Simulation summary

AgCdCr4Se8 [F-43m] was studied in r2SCAN meta-GGA, where its calculated band gap equals 0.00 eV.
The (111) facet of Zr3SnO8 [P2] was studied in r2SCAN meta-GGA, where its surface energy equals 1.39 J/m2.
Within strained cells' levels (r2SCAN, without spin-orbit coupling), Ta2Pd3Se8 [Pbam] is found to have an electrons' deformation potential of 0.8 eV.
Mg2ZnO3 [Immm] was studied in r2SCAN+rVV10, where its formation energy equals -2.55 eV/atom.
BaSn2 [P-3m1] was studied in r2SCAN meta-GGA, where its volume equals 36.2 Å³/atom. As measured, it has a volume of 34.65 Å³/atom (293 K, diffraction).
Sc2HfN [P63/mmc] was studied in r2SCAN meta-GGA, where its volume equals 17.4 Å³/atom.
Within r2SCAN meta-GGA, the (130) facet of TmMn6Al6 [Imm2] is found to have a surface energy of 1.74 J/m2.
Within HSE06 hybrid DFT, SrTiTeO6 [P312] is found to have a calculated least direct gap of 4.58 eV, a density of 4.77 g/cm³ and an energy above competing phases of -39 meV/atom.
niobium(V) oxide [C2] was studied in r2SCAN meta-GGA, where its formation energy equals -2.54 eV/atom. In experiments on Nb2O5 (phase not stated), the formation enthalpy is -1900 kJ/mol (298 K).
Within the Boltzmann equation for a metal (r2SCAN, scaled by Ziman's formula, with PBEsol's spin-orbit correction), Y4HfN5 [C2/m] (spin-orbit: if heavy) is found to have a phonon-limited resistivity at 77 K by Ziman's formula in r2SCAN, with any correction for spin-orbit coupling of 1.04 μΩ cm.
Within r2SCAN+rVV10, LiSrSb [Pnma] is found to have a lattice thermal conductivity in its best direction at 300 K by the Boltzmann equation in r2SCAN of 4.33 W/(m K).
Within DFT (PBEsol), Hf3AlO [Cmcm] is found to have a density of 11.85 g/cm³, an energy above competing phases of 30 meV/atom and a states at Fermi level of 0.52 per eV per atom.
Hg3BeS4 [I-42m] was studied in r2SCAN meta-GGA, where its electron-phonon coupling λ with 0.05 holes per atom in r2SCAN equals 0.286, its logarithmic mean energy of the phonons that couple with 0.05 holes per atom in r2SCAN equals 11.2 meV, its superconducting temperature by anisotropic theory with 0.05 holes per atom in r2SCAN equals 0.0 K and its superconducting temperature with 0.05 holes per atom in r2SCAN equals 0.0 K.
The (111) facet of Y12Ni6Cd [Im-3] was studied in r2SCAN meta-GGA, where its work function equals 3.33 eV.
Within r2SCANh, Ba2MnTiO5 [Ima2] is found to have a magnetic moment of 0.00 μB/atom.
Within derived from AMSET without the carriers' screening of phonons (r2SCAN's bands fitted to HSE06's, with spin-orbit coupling), and from the phonons' Boltzmann equation (r2SCAN), CuAlTe2 [I-42d] is found to have a peak figure of merit with holes at 600 K for the lattice scaled from 300 K of 0.262.
Sc3Zr2N4 [C2/m] was studied in r2SCAN meta-GGA, where its phonon-limited resistivity at 300 K along the best direction in r2SCAN, with any correction for spin-orbit coupling equals 36.79 μΩ cm.
Sc2Ag3 [I4/mmm] was studied in r2SCAN meta-GGA, where its formation energy equals -0.26 eV/atom.
Nb2GaC MAX phase [P63/mmc] was studied in r2SCAN meta-GGA, where its ratio of the second-greatest to the greatest of the three principal plasma energies equals 1, its share of sunlight that a flat surface absorbs equals 47 %, its transmittance of daylight through a film 200 nm thick equals 0.00 %, its plasmonic quality −ε1/ε2 at 555 nm equals 0.00, its reflectance at 555 nm equals 48 % and its contrast of the reflectance between polarisations at 555 nm equals 4 points.
Al2GeS [I-42d] was studied in r2SCAN meta-GGA, where its formation energy equals -0.51 eV/atom.
ScGa2S4 [R-3m] was studied in r2SCAN+rVV10, where its density equals 3.53 g/cm³, its energy above competing phases equals 104 meV/atom, its cohesive energy equals 4.43 eV/atom and its states at Fermi level equals 0.41 per eV per atom.
K2SeS2 [Cmc21] was studied in DD-RSH-CAM with spin-orbit coupling, where its calculated excess of the least direct gap over the band gap by DD-RSH-CAM equals 0.00 eV.
Within r2SCAN's bands fitted to HSE06's (with spin-orbit coupling), stannite copper zinc silicon sulfide [I-42m] is found to have a band gap of the bands used, in HSE06 with spin-orbit coupling of 2.54 eV.
Within Boltzmann equation in r2SCAN, DyCuOSe [P4/nmm] is found to have a mean width of the phonons, as a share of their frequency, at 300 K by the Boltzmann equation in r2SCAN of 12.38 %.